First-principles data

compound & space group & system & theory & remark & result & observed \\
\hline
Mo$_3$TaSe$_8$ & P$\bar{6}$m2 & bromine-for-selenium substitution (site 4 of 4), 1/24 substitution & rev-vdW-DF2 & - & density of states within about 0.4 eV of the Fermi energy 0.378 states/eV per atom & - \\
AlCuSTe & Cc & antimony-for-tellurium substitution, 1/8 substitution & DFT-LDA & doubtful: the moment doesn't fit the electron count, so bands are partly filled on this k-mesh & net magnetic moment of the simulation cell (spin only) 0.841 μ_B; largest local magnetic moment (spin contribution) 0.337 μ_B & - \\
MgBaAsF & P4/nmm & (100)-oriented surface, slab thickness = 13.1 Å & HSE06 hybrid DFT & - & theoretical lowest direct band-gap energy E$_{dir}$ 2.063 eV & - \\
MoCs$_2$Br$_6$ & Fm$\bar{3}$m & - & PBEsol+DMFT & - & largest long-lived d-shell local moment in the paramagnetic state 1.916 μ_B; largest equal-time local magnetic moment of any d shell 2.344 μ_B & - \\
AgPd$_4$La$_2$Sb$_3$ & C222 & arsenic-for-antimony substitution (5-fold site), 1/9 substitution & r2SCAN meta-GGA & - & cell length a 6.470 Å; lattice parameter b 6.459 Å; length of lattice vector c 10.56 Å; avg. dopant–NN distance (5 neighbors) 2.510 Å; change in cell volume per atom -1.260 % & - \\
NiRuCaSi$_2$ & I$\bar{4}$m2 & - & DFT (PBEsol) & - & density of states within about 0.4 eV of the Fermi energy 0.429 states/eV per atom & - \\
BiAg$_4$Ba$_2$As$_3$ & P$\bar{4}$m2 & neutral krypton in an interstitial position, relative to the pure elements, supercell of 30 atoms & r2SCAN meta-GGA & doubtful & E$_{form}$ 3.90 eV & - \\
ordered Ba$_{0.5}$Ca$_{0.5}$ZnGa & P$\bar{3}$m1 & aluminum-for-gallium substitution, 1/8 substitution & DFT (PBEsol) & - & substitution energy 0.47 eV & - \\
LaAg2Zn2 & - & (100) film, about 8 Å thick (on the ordered crystal's own axes) & DFT-LDA & - & density of states within about 0.2 eV of the Fermi energy 0.575 states/eV per atom & - \\
RuSi$_4$P$_4$ & P1 & - & r2SCAN+rVV10 & - & theoretical largest gap near E$_F$ 1.645 eV; theoretical highest occupied to lowest unoccupied eigenvalue gap 1.645 eV & band gap = 1.9 eV (powder, diffuse reflectance) \\
RuI3 & R-3 & - & optB88-vdW & - & ΔH$_f$ -0.42 eV atom⁻¹ & RuI3 (phase not stated): formation enthalpy = -65.7 kJ/mol (298 K) \\
MoZrTi$_2$Se$_8$ & C2/m & - & MS1 & - & density of states within about 0.4 eV of the Fermi energy 0.294 states/eV per atom; near-E$_F$ spin polarization 51.82 %; largest local magnetic moment (spin contribution) 1.675 μ_B & - \\